Computed values

rVV10 run on La2SeSAt2 (Cm, no. 8) finished: calculated band gap = 2.08 eV
HSE06 run on CaNiCuSi (P63mc, no. 186) finished: calculated band gap = 0.00 eV
HSE06 run on CaRuCdH6 (Cm, no. 8) finished: calculated band gap = 3.90 eV
r²SCAN+rVV10 run on PtAu2Zn3 (P4/mmm, no. 123), lattice parameters set to NiAu2Zn3 values finished: calculated band gap = 0.00 eV
HSE06 run on Rb2AsPS4 (P1) finished: calculated band gap = 2.67 eV
r2SCAN run on YZnGa (P63mc, no. 186), pressure: 4 GPa finished: calculated band gap = 0.00 eV
HSE06 run on In2GaTe2Se (P-3m1, no. 164), +3% isotropic strain within the (11-20) plane finished: calculated band gap = 0.00 eV
GW (G₀W₀@r²SCAN) run on CuInAl3GaO8 (R3m) (remark: doubtful: a single step from semilocal orbitals may not be sound here) finished: calculated band gap = 1.14 eV
HSE06 run on Bi2Pd (C2/m, no. 12) finished: calculated band gap = 0.00 eV [experimental value: Bi2Pd (phase not stated): band gap = 0 eV (a metal, no gap)]
optB86b-vdW run on Hf2Nb2CN3 (P-3m1, no. 164) finished: calculated band gap = 0.00 eV
rVV10 run on 3R-tungsten(IV) sulfide (R3m, no. 160) finished: calculated band gap = 0.96 eV [experimental value: optical gap = 2.07 eV (3R)]
LDA run on HfWIn4 (F-43m, no. 216) finished: calculated band gap = 0.00 eV
HSE12s run on Mo2AuC (R3m, no. 160) finished: calculated band gap = 0.00 eV
HSE06 run on Si7C (Amm2, no. 38) (remark: doubtful) finished: calculated band gap = 0.20 eV
HSE06 run on CaMg5As4 (P-3m1), -1.5% biaxial strain in the (10-10) plane finished: calculated band gap = 1.53 eV
HSE06+D3(BJ) run on AuNO2F6 (P2/m, no. 10), pressure: 1 GPa finished: calculated band gap = 4.31 eV
HSE06 run on Li2Sr2BrCl5 (P1, no. 1), lattice parameters set to Li2Ca2BrCl5 values finished: calculated band gap = 6.42 eV
r²SCAN0 run on InAlPSb (Pmm2), -1% biaxial strain in the (001) plane finished: calculated band gap = 1.72 eV
SCC-DFTB (tight binding) run on bct elemental silicon (I4/mmm, no. 139), uniaxially strained by -0.75% along [001] finished: calculated band gap = 1.21 eV [experimental value: unstrained Si (diamond structure, Fd-3m): band gap = 1.12 eV]
HSE06 run on Be4ZnSe5 (R3m, no. 160) finished: calculated band gap = 3.06 eV
WC run on RuCo2Si3 (P4/mmm, no. 123) finished: calculated band gap = 0.00 eV
HSE06 run on orthorhombic lanthanum gallium oxide (Pnma, no. 62), shear strain of +1.5% between the [001] and [010] directions finished: calculated band gap = 5.44 eV [experimental value: unstrained LaGaO3 (Pnma): band gap = 4.4 eV]
HSE06 run on K2Na2MgZn3P4 (Fmm2, no. 42) finished: calculated band gap = 1.59 eV
r2SCAN run on Ta3VCo2 (Fmm2, no. 42) finished: calculated band gap = 0.00 eV
r2SCAN run on NaMoTl2F6 (Fm-3m) finished: calculated band gap = 1.72 eV
TASK run on Sn2Ge2S3Se (Cm, no. 8), -2% isotropic strain within the (001) plane finished: calculated band gap = 0.00 eV
N12-SX run on Ru2Ge3 (P-4c2, no. 116), -1.5% isotropic strain within the (001) plane finished: calculated band gap = 1.11 eV [experimental value: unstrained Ru2Ge3 (high-temperature, P-4c2): band gap = 0.34 eV (thermal gap)]
DD-PBE0 run on Al2SeS (P3m1, no. 156) finished: calculated band gap = 2.52 eV
HSE06 run on MgGa2 (P6/mmm, no. 191) finished: calculated band gap = 0.00 eV
HSE06 run on NiAl4 (R-3m, no. 166), lattice parameters set to AgAl4 values finished: calculated band gap = 0.00 eV
PBEsol run on RhCu2 (C2/m) finished: calculated band gap = 0.00 eV
MS-PBEl run on TaNb2Si2C5 (P3m1, no. 156) finished: calculated band gap = 0.00 eV